Computed values

* Ti₃PtO (Pm-3m): AM05 theoretical band gap 0.00 eV
* MgZnO₂ (C2/m), at 4 GPa: GGA-PBEsol mean electron mass 0.28 m_e
* Ca₂Ni₃CuSnSi (P3m1): r²SCAN+rVV10 density of states within about 0.2 eV of the Fermi level 0.508 states/eV per atom
* LiRu₂P (Cmcm): r²SCAN energy of formation -0.41 eV/atom
* Cd2Zn3STe4 (R3m): Stillinger-Weber (force field) elastic constant C44 21.12 GPa, Poisson's ratio (Hill average) 0.321, longitudinal speed of sound in a polycrystal 3.784 km/s, transverse speed of sound in a polycrystal 1.942 km/s, elastic Debye temperature 212.2 K
* TiNi₆Ge₆ (P6/mmm): PBEsol+DMFT largest lasting moment of a d shell in the paramagnet 0.423 μB, largest instantaneous moment of a d shell 1.651 μB, mass enhancement of the quasiparticles 1.337
* CdMg₇S₅Se₃ (P3m1): SevenNet-0 (machine-learned potential) (remark: without LO-TO splitting) top optical phonon 345 cm-1
* β-molybdenum monoboride (Cmcm): GGA-PBEsol density of states within about 0.2 eV of the Fermi level 0.452 states/eV per atom, mean Fermi velocity 5.751 10⁵ m/s
* CoRuNi₂Si₄ (P4mm): PET-OMat-S (machine-learned potential) lowest optical phonon at the zone centre (negative if imaginary) 109.4 cm⁻¹
* MgCd₄Se₂Te₃ (R3m): HSE theoretical smallest direct gap 1.205 eV
* VAu₂Ag₆ (C2/m): MACE-MPA-0 (machine-learned potential) (remark: not the ground state; without LO-TO splitting) top optical phonon 145 cm-1
* RaAs₂O₆ (P-31m): MS-PBEl energy of formation -1.70 eV/atom
* CaPb₂S₃ (I4/mmm): LDA energy of formation -1.28 eV/atom
* La₃Ni₄Ga₂ (C2/m), +0.8% biaxial strain in the (100) plane: rMS-RPBEl density of states within about 0.2 eV of the Fermi level 0.768 states/eV per atom
* CrPt₄Au₃ (I4/mmm), on the lattice of CrPt4Cu3: r²SCAN density of states within about 0.2 eV of the Fermi level 0.511 states/eV per atom, spin polarisation near the Fermi level 31.80 %, largest spin moment on one atom 2.901 μB
* Ru2NiAl4 (R-3m): MACE-MPA-0 (machine-learned potential) volume 14.4 Å³/atom
* In₈AsP₃Sb₄ (C2): PET-OMAD-S (machine-learned potential) energy of formation -0.12 eV/atom
* In₅AlP₄Sb₂ (Pm): GGA-PBEsol energy of formation -0.15 eV/atom
* Co3Sn2Pd2Ni (P-4m2): r²SCAN density 9.879 g/cm³, mean distance to the nearest neighbour 2.656 Å, lattice constant a 4.048 Å, lattice constant c 7.033 Å, mean distance from the Sn site to its 12 nearest neighbours 2.742 Å
* Ga₅N₂PSb₂ (R3m), on the lattice of Ga5N2PAs2: r²SCAN theoretical band gap 0.00 eV
* CoNi3Si8 (Cmmm), +2.25% biaxial strain in the (010) plane: GGA-PBEsol volume 13.0 Å³/atom
* Ta₂Ru₄NiIr (P4/mmm): r²SCAN volume 14.2 Å³/atom
* CH₃Cl (P2₁/c): r²SCAN+D3(BJ) hole mass (harmonic mean over directions) 2.703 m_e
* Pt₄Cu₃ (I4/mmm): PET-MAD-S 1.6 (machine-learned potential) lowest optical phonon at the zone centre (negative if imaginary) 54.96 cm⁻¹
* K₂SrPbSn₂O₇ (P3): vdW-DF3-opt1 volume 20.0 Å³/atom
* C₂₆H₁₆O₂ (P2₁/c), +3% biaxial strain in the (010) plane, other dimensions held: HSE06+D3(BJ) (remark: doubtful: the cell isn't fully relaxed) theoretical smallest direct gap 2.676 eV, hole mass (harmonic mean over directions) 2.329 m_e, energy relative to the unstrained cell 0.951 meV/atom, mean in-plane stress, positive in tension 0.447 GPa
* LaCr2Si2 (I4/mmm): r²SCAN volume 18.7 Å³/atom
* niobium dioxide (Fm-3m): HSE volume 10.1 Å³/atom; vs measured: NbO2 (I41/a): volume 11.68 Å³/atom (diffraction)
* Ba₃As₂S₈ (P-3m1), +1.5% biaxial strain in the (0001) plane: mBJ mean electron mass 0.51 m_e
* Ag3AsS4 (Pmn21), +6.75% shear strain between [100] and [010]: GLLB-SC theoretical smallest direct gap 1.433 eV
* PtNO₂F₆ (Cmmm), at 2 GPa: r²SCAN+D3(BJ) density of states within about 0.2 eV of the Fermi level 0.529 states/eV per atom, spin polarisation near the Fermi level -93.87 %, largest spin moment on one atom 0.470 μB
* InAlO₃ (R3c), -1% biaxial strain in the (10-10) plane: G0W0+BSE refractive index at 589 nm with excitons 1.942